| compound | space group | case | theory | mean atomic volume [A^3/atom] | measured |
|---|---|---|---|---|---|
| rock-salt PbTe | No. 225 | - | LAK | 37.5 | volume 33.60 Å³/atom (diffraction) |
| 2H-CuAlO2 | P63/mmc | at 15 GPa | rigid-ion Morse (force field) | 9.1 | CuAlO2 (P63/mmc) at ambient pressure: volume 9.99 Å³/atom (diffraction) |